Simulation summary

## RbTa2O5 (Cmmm)
WC results
remark: doubtful: it includes the strain energy of another functional's geometry
formation energy from the elements: -2.8 eV atom⁻¹

## GaB2N2P (P3m1), at 15 GPa
PET-OMat-S (machine-learned potential) results
remark: without LO-TO splitting
highest phonon wavenumber at q = 0 (without LO–TO splitting): 1131 1/cm

## TaMoS4 (P-6m2)
SCAN results
mean density of states in a window of roughly ±0.2 eV centred on EF: 0.375 states/eV per atom

## Hf2CrCN2 (I4/mmm), in the unit cell of Hf2TiCN2
PBEsol results
mean NN distance: 2.170 Å
Cr-site bond length averaged over the 6 nearest neighbours: 2.215 Å

## BaAlGaO3Br2 (P-62c)
PBE0@PBE results
calculated electronic band gap: 4.6 eV

## GeZrO4 (R-3m)
HSE06@PBE results
calculated electronic band gap: 2.9 eV

## HfWV2S8 (P2/m)
r2SCAN results
remark: doubtful: it includes the strain energy of another functional's geometry
formation energy from the elements: -0.9 eV atom⁻¹

## La2HgSnO6 (P4/mmm)
PBEsol results
volume: 15 Å³ per atom

## TaNb2C3 (P-3m1)
PBE results
D_calc: 9.906 g/cm3
mean NN distance: 2.234 Å
a: 3.168 Å
unit-cell parameter c: 7.768 Å
C-site bond length averaged over the 6 nearest neighbours: 2.241 Å

## PbZn2PSb (P4mm), at 1 GPa
r2SCAN results
a: 4.050 Å
unit-cell parameter c: 7.596 Å
D_calc: 6.539 g/cm3
mean NN distance: 2.687 Å
shortest P–neighbor distance in the first coordination shell: 2.562 Å
distance from phosphorus to the furthest atom in its first coordination sphere: 2.562 Å

## Pb2SnTiO6 (Fm-3m)
SevenNet-0 (machine-learned potential) results
G_Hill: 65.77 GPa
isotropic Young's modulus in the Voigt–Reuss–Hill (VRH) scheme: 174.1 GPa
E − E(P4/mmm): -10.39 meV atom⁻¹

## cubic SrTiO3 (Pm-3m), +4.5% (001) biaxial strain
LDA results
lowest q = 0 optical phonon frequency ν_opt (minus sign if imaginary): -261.0 1/cm

## cubic TiC
PBEsol results
remark: without LO-TO splitting
highest phonon wavenumber at q = 0 (without LO–TO splitting): 541 1/cm

## SrInVO4 (I4mm), at a pressure of 7.5 GPa
WC results
remark: doubtful: the cells may be in different spin or electronic states, so their differences needn't come from the stated change
mean density of states in a window of roughly ±0.2 eV centred on EF: 0.372 states/eV per atom

## Ti6CN5 (P2/m), +1.6% biaxial strain in the (001) plane
PBEsol results
volume: 10 Å³ per atom

## In2GaP3 (I-4m2), -3% (001) biaxial strain
HSE06@PBE results
calculated electronic band gap: 1.7 eV

## In2Sc3N5 (R-3m)
PBE results
remark: doubtful: it includes the strain energy of another functional's geometry
formation energy from the elements: -1.0 eV atom⁻¹

## AsTaF8 (Cmmm), at a pressure of 1.5 GPa
PBE+D3(BJ) results
calculated electronic band gap: 2.6 eV

## TiO2 (P6422), -3% biaxial strain in the (0001) plane, other dimensions held
GFN1-xTB (tight binding) results
me*: 2.14 m_e
experiment: unstrained TiO2 (anatase, I41/amd): electron mass 1 m_e (single crystal)

## Li2CdSnS4 (Pmn21), +2.4% biaxial strain in the (001) plane
PBEsol results
calculated minimum direct band gap: 1.726 eV
experiment: unstrained Li2CdSnS4 (Pmn21): optical gap 3.26 eV (diffuse-reflectance spectroscopy)

## WReSeTe3 (Pm)
PBE+D3(BJ) results
Re-site bond length averaged over the 8 nearest neighbours: 2.734 Å

## In2O (Pn-3m)
LDA results
mean NN distance: 2.151 Å
a: 4.969 Å
In-site bond length averaged over the 2 nearest neighbours: 2.151 Å

## KMgAs (P4/nmm), +1.5% (100) biaxial strain
PET-OMAD-S (machine-learned potential) results
lowest q = 0 optical phonon frequency ν_opt (minus sign if imaginary): 94.24 1/cm

## Ba3NiTa2O9 (P-3m1)
PBEsol results
net magnetic moment μ: 0.1 μB/atom

## MnFeCoNi5 (Pmm2), ε_biax = +3.6% in the (001) plane, all other strains zero
MEAM (force field) results
E(ε) − E(0): 33.49 meV atom⁻¹
mean biaxial stress (tension positive): 12.11 GPa

## fluorite-type CoSi2, -4.5% (001) biaxial strain
PET-OMat-S (machine-learned potential) results
volume: 13 Å³ per atom
experiment: unstrained CoSi2 (Fm-3m): volume 12.87 Å³/atom (diffraction)

## GeSi2 (Cm), under uniaxial strain of -2% in the [100] direction
PBEsol results
a: 14.19 Å
lattice constant b: 3.902 Å
unit-cell parameter c: 9.353 Å
D_calc: 3.437 g/cm3
mean NN distance: 2.360 Å
shortest Ge–neighbor distance in the first coordination shell: 2.385 Å

## MoW3Se6Te2, sheet
LDA results
remark: doubtful
electron affinity: 3.7 eV

## LiCrIrO4 (P4_322)
PBE+U results
a: 6.014 Å
unit-cell parameter c: 8.310 Å

## HfTi2VSi4 (Pmm2)
MACE-MPA-0 (machine-learned potential) results
remark: without LO-TO splitting
highest phonon wavenumber at q = 0 (without LO–TO splitting): 387 1/cm

## HgTe (P6_3/mmc)
PBE results
remark: doubtful: it includes the strain energy of another functional's geometry
relative energy vs. the wurtzite polymorph: 197.0 meV atom⁻¹

## C14 ScFe2 (P63/mmc), -1% biaxial strain in the (10-10) plane
LDA results
net magnetic moment μ: 0.9 μB/atom
experiment: ScFe2 (P63/mmc): net moment 0.773 μB/atom (at 4 K, from magnetisation isotherms, on a powder)